First-principles data

Within r2SCAN+rVV10, wolframite-type WZnO₄ is found to have a mean atomic volume of 10.8 Å³/atom. Measurements on it find a volume of 11.03 Å³/atom (diffraction).
Ag2Ta4O11 in R-3c was studied in r2SCANh, where its mean atomic volume equals 12.0 Å³/atom.